First-principles data

cubic Cu4ICl3 (P-43m, #215), -3% biaxial strain in the (111) plane by optB88-vdW -> theoretical minimum vertical band gap 0.675 eV
GeO (P4/nmm), at 1.5 GPa by HSEsol -> theoretical minimum vertical band gap 2.596 eV
ScInBi2O6 (R3), +6.75% shear strain between [0001] and [11-20] by DFT (PBE) -> theoretical minimum vertical band gap 3.177 eV
WMoS2Se2 (P-6m2), +1% biaxial strain in the (0001) plane, other dimensions held by DFT-LDA -> theoretical minimum vertical band gap 0.598 eV; vs observed: WMoS2Se2 (alloy, P63/mmc): optical gap 1.74 eV (nanostructure, UV-Vis absorbance)
trirutile zinc tantalate, -1.6% uniaxial strain along [110] by PBE0@PBE -> theoretical minimum vertical band gap 5.373 eV; vs observed: unstrained ZnTa2O6 (Pbcn): band gap 4.36 eV
tetragonal perovskite lead titanate, -1.5% uniaxial strain along [110] by GW (G0W0@PBE) -> theoretical minimum vertical band gap 4.435 eV
orthorhombic ZrGeO4 (zirconium germanate) (Pmn21, #31) by HSE06@PBE -> theoretical minimum vertical band gap 3.488 eV
monoclinic InScY2N4 (Cm, #8) by HSEsol -> theoretical minimum vertical band gap 2.238 eV
monoclinic ZnPbSe2 (Cm, #8) by r2SCAN+rVV10 -> theoretical minimum vertical band gap 1.366 eV
pyrite-type CdS2 (Pa-3, #205) by DFT (PBEsol) -> theoretical minimum vertical band gap 1.367 eV
tetragonal SnTiPb2O6 (P4/mmm, #123) by hybrid DFT (HSE06) -> theoretical minimum vertical band gap 3.085 eV
tetragonal barium peroxide, -1.6% biaxial strain in the (100) plane by PBE0@PBE -> theoretical minimum vertical band gap 4.573 eV
trigonal BaZnO2 (barium zincate) (P3121, #152), +1.5% biaxial strain in the (0001) plane by GLLB-SC -> theoretical minimum vertical band gap 4.584 eV
cubic KBr (potassium bromide) (Pm-3m, #221), at 8 GPa by HSE06@PBE -> theoretical minimum vertical band gap 6.283 eV; vs observed: KBr (rock salt, Fm-3m) at ambient pressure: band gap 7.4 eV (mostly low-temperature values)
monoclinic YGaN2 (Cm, #8) by HSE06@PBE -> theoretical minimum vertical band gap 2.263 eV
smithsonite (zinc carbonate), -1.2% uniaxial strain along [0001] by DFT (PBEsol) -> theoretical minimum vertical band gap 4.568 eV
tetragonal VBi2AsO8 (I-4, #82), -0.8% biaxial strain in the (110) plane by DFT (PBEsol) -> theoretical minimum vertical band gap 2.377 eV
rhombohedral AlGaAsSb (R3m, #160), -1.5% biaxial strain in the (0001) plane by PBE+D3(BJ) -> theoretical minimum vertical band gap 0.501 eV
trigonal W2SeTe3 (P3m1, #156), -0.8% biaxial strain in the (0001) plane by rev-vdW-DF2 -> theoretical minimum vertical band gap 0.922 eV
CdZnBr4, sheet by DFT-LDA -> theoretical minimum vertical band gap 3.404 eV
h-scandium nitride, -3% uniaxial strain along [0001], other dimensions held by AM05 -> theoretical minimum vertical band gap 1.038 eV; vs observed: unstrained ScN (rock-salt, Fm-3m): smallest direct gap 2.1 eV
rhombohedral Sc3AlO6 (R3, #146) by DFT (PBE) -> theoretical minimum vertical band gap 4.467 eV
cubic GaAl3N4 (Pm-3m, #221), +2.25% biaxial strain in the (001) plane by GW (G0W0@PBEsol) -> theoretical minimum vertical band gap 3.176 eV; vs observed: Al0.75Ga0.25N (alloy, wurtzite, P63mc): band gap 5.25 eV (film, 300 K, deep-UV photoluminescence)
HfSnO4 (I41md) by hybrid DFT (HSE06) -> theoretical minimum vertical band gap 3.732 eV